First-principles data

compound  case  theory  average volume per atom [Å³ per atom]  lab value
cubic aluminium arsenide  +0.5% biaxial strain in the (001) plane  PBE  23.7  unstrained AlAs (F-43m): volume 22.67 Å³/atom (diffraction)